formula, space group, theory, volume per atom [Å³/atom], expt.
monoclinic C10H8Cl2O3, #9, r2SCAN+rVV10, 10.6, "volume 11.42 Å³/atom (294 K, diffraction)"
tetragonal Cs5AgBr4, #139, r2SCAN+rVV10, 47.8, -
orthorhombic Mn5PdPt6, #71, DFT-r2SCAN, 14.8, -
monoclinic Tl3BiSc2Te6, #12, r2SCAN+rVV10, 32.4, -
monoclinic C6H12O6, #4, r2SCAN+rVV10, 7.4, "volume 7.78 Å³/atom (293 K, diffraction)"
orthorhombic Sc6ZnAl5, #65, DFT-r2SCAN, 19.1, -
triclinic C9H17CoN6, #2, r2SCAN+rVV10, 8.8, -
Pd(BF4)2, C2/m, r2SCAN+rVV10, 11.5, -
rhombohedral EuZrAs2, #166, DFT-r2SCAN, 23.7, -
tetragonal UNiSb2, #129, DFT-r2SCAN, 22.4, -
orthorhombic TiMo5, #65, DFT-r2SCAN, 15.6, -
Tl3PbCe3Se8, R-3m, r2SCAN+rVV10, 31.5, -
orthorhombic NiSc6S4, #63, DFT-r2SCAN, 18.3, -
tetragonal LaZn2InAl, #119, DFT-r2SCAN, 21.1, -
tetragonal Cs5I4F, #79, r2SCAN+rVV10, 49.5, -
orthorhombic Sr4NiSn8, #25, DFT-r2SCAN, 29.6, -
monoclinic Cs2NaLi3Sb2, #6, r2SCAN+rVV10, 32.9, -
monoclinic LiPbLaSe3, #11, r2SCAN+rVV10, 27.1, -
triclinic BaAgCoF6, #1, r2SCAN+U, 13.8, -
tetragonal WFePt4, #123, DFT-r2SCAN, 14.8, -
orthorhombic Pt3B, #17, DFT-r2SCAN, 13.8, -
Ba2Sb2S5, Ima2, r2SCAN+rVV10, 29.8, -
orthorhombic Y4Co, #43, DFT-r2SCAN, 29.5, -
Cs2UCl5F, Cm, r2SCAN+U, 33.8, -